formula; space group; case; measured; theory; remark; result
RbHgCl3; Pm-3m; -; -; TPSS; -; mean density of states in a window of roughly ±0.2 eV centred on E_F 0.060 states/eV per atom
TiMoN; #109; -; -; LDA; -; mean density of states in a window of roughly ±0.2 eV centred on E_F 0.871 states/eV per atom
Hg2BiCl; #160; at 0.5 GPa; -; PBE; -; mean density of states in a window of roughly ±0.2 eV centred on E_F 0.200 states/eV per atom
TiMoCN; #156; +1% uniaxial strain along [1-100], other dimensions held; -; LDA; -; mean density of states in a window of roughly ±0.2 eV centred on E_F 0.376 states/eV per atom
HfNi2; #227; on the lattice of HfZn2; -; r2SCAN; -; "mean density of states in a window of roughly ±0.2 eV centred on E_F 0.571 states/eV per atom; max. atomic spin moment m_s 0.000 μ_B"
hcp nickel; #194; -; Ni (Fm-3m): shear modulus = 79 GPa (soft-annealed), Young's modulus = 207 GPa (bulk), ordered moment = 0.6 μB (for Ni, reduced to saturation at 0 K); PBE; -; "mean density of states in a window of roughly ±0.2 eV centred on E_F 2.079 states/eV per atom; spin polarization near the Fermi level -83.31 %; G_H 77.65 GPa; modulus of elasticity (Hill average) 205.8 GPa; max. atomic spin moment m_s 0.623 μ_B; structural energy difference ΔE relative to the fcc phase 28.63 meV atom⁻¹"
C15 ZrCo2; -; spins ferromagnetic; -; PW91; -; "mean density of states in a window of roughly ±0.2 eV centred on E_F 1.300 states/eV per atom; max. atomic spin moment m_s 0.000 μ_B; spin polarization near the Fermi level -20.02 %"
bcc tantalum metal; -; -; -; LDA; -; "mean density of states in a window of roughly ±0.2 eV centred on E_F 1.263 states/eV per atom; mean Fermi speed 6.406 10⁵ m/s"
1T-titanium diselenide; -; -; C11 = 120 GPa, C12 = 42 GPa; optB88-vdW; -; "mean density of states in a window of roughly ±0.2 eV centred on E_F 0.284 states/eV per atom; mean Fermi speed 3.459 10⁵ m/s; G_H 22.56 GPa; modulus of elasticity (Hill average) 55.72 GPa; second-order elastic constant C11 108.0 GPa; second-order elastic constant C12 25.50 GPa"
TaNiAl2; I4/mmm; -; -; PBEsol; -; "mean density of states in a window of roughly ±0.2 eV centred on E_F 0.822 states/eV per atom; mean Fermi speed 2.680 10⁵ m/s"
Cu2PI; #156; -; -; PBEsol+D3(BJ); -; "mean density of states in a window of roughly ±0.2 eV centred on E_F 0.595 states/eV per atom; mean Fermi speed 4.740 10⁵ m/s"
NaZnGa8; #12; -; -; LDA; doubtful; mean density of states in a window of roughly ±0.2 eV centred on E_F 0.284 states/eV per atom